Simulation summary

cubic FeBaO3, pressurized to 1.5 GPa
functional: OFR2
atomic volume: 12 Å³ per atom
experimental value: FeBaO3 (R3m) at ambient pressure: volume 13.08 Å³/atom (293 K, diffraction)

ZnPt2In (Pmm2)
functional: DFT (r2SCAN)
atomic volume: 16 Å³ per atom

PtNi (R-3m), +1% biaxial strain in the (11-20) plane
functional: DFT (PBEsol)
atomic volume: 13 Å³ per atom

ZnSiN2 (P3m1), +1.5% uniaxial strain along [11-20]
functional: DFT (r2SCAN)
atomic volume: 11 Å³ per atom

Hg2ZrHf (P4mm, #99)
functional: rev-vdW-DF2
atomic volume: 22 Å³ per atom

GeSnS3Se (Pm, #6)
functional: rVV10
atomic volume: 23 Å³ per atom

Sc2Te (I4/mmm), +1.5% biaxial strain in the (001) plane
functional: HISS
atomic volume: 23 Å³ per atom

AgPS (Pnma, #62)
functional: DFT (r2SCAN)
atomic volume: 21 Å³ per atom

CoSrO6I (P312, #149)
functional: hybrid DFT (HSE06)
atomic volume: 13 Å³ per atom

Co2Y2SiGe (Imma, #74)
functional: DFT (r2SCAN)
atomic volume: 18 Å³ per atom

WPtNi (I4mm)
functional: DFT (r2SCAN)
atomic volume: 14 Å³ per atom

Cs3F2I (P-3m1, #164)
functional: DFT (r2SCAN)
atomic volume: 35 Å³ per atom

IrRhZnAl (F-43m)
functional: r2SCAN-L
atomic volume: 14 Å³ per atom

GaZnCu6 (P-6m2, #187)
functional: DFT (r2SCAN)
atomic volume: 12 Å³ per atom

CoTa2 (I4/mcm, #140)
functional: r2SCAN+SOC
atomic volume: 15 Å³ per atom
experimental value: volume 15.49 Å³/atom (diffraction)

Al4PAs3 (P-4m2, #115)
functional: PET-MAD-S 1.6+D3(BJ) (machine-learned potential)
atomic volume: 22 Å³ per atom

Cd3Mg2STe4 (R3m)
functional: SevenNet-l3i5 (machine-learned potential)
atomic volume: 33 Å³ per atom

ZrY2P3 (I4/mmm, #139), (001) plane strained biaxially by -1%
functional: DFT (PBEsol)
atomic volume: 20 Å³ per atom

Zr2HfBa3O9 (P-3m1, #164)
functional: DFT (PBEsol)
atomic volume: 15 Å³ per atom

ZrSnCl6 (R-3, #148)
functional: PET-OMAD-S (machine-learned potential)
atomic volume: 27 Å³ per atom

V2TiZr3C6 (P3m1, #156)
functional: r2SCAN+SOC
atomic volume: 11 Å³ per atom

Al2Si2SO5 (Cm, #8)
functional: vdW-DF3-opt1
atomic volume: 12 Å³ per atom

Al2PAs (Pmc2_1, #26), +1% axial strain in the [100] direction
functional: GFN1-xTB (tight binding)
atomic volume: 22 Å³ per atom

Ti4TaCo3 (P4/mmm)
functional: DFT (PBEsol)
atomic volume: 14 Å³ per atom

WVNbTi (F-43m, #216), pressurized to 1.5 GPa
functional: OFR2
atomic volume: 16 Å³ per atom

Ru2MoNb3 (P4/mmm, #123)
functional: SCAN
atomic volume: 16 Å³ per atom

AlGa3PAs3 (P3m1, #156), (0001) plane strained biaxially by -1%
functional: hybrid DFT (HSE06)
atomic volume: 22 Å³ per atom

AlPt2 (Fm-3m, #225)
functional: BLYP
atomic volume: 18 Å³ per atom

Zn2Mg2Na4Sb3As (Fmm2, #42)
functional: hybrid DFT (HSE06)
atomic volume: 27 Å³ per atom

BrCl (Cmcm), +0.5% biaxial strain in the (100) plane
functional: PBEsol+D4
remark: doubtful: it relaxed to a cell whose proportions differ from the given one's by over 8%
atomic volume: 28 Å³ per atom

SrBaGe4Sb4 (P2/m, #10)
functional: DFT (LDA)
atomic volume: 27 Å³ per atom

Al2InScN4 (R-3m, #166), pressurized to 10 GPa
functional: AM05
atomic volume: 10 Å³ per atom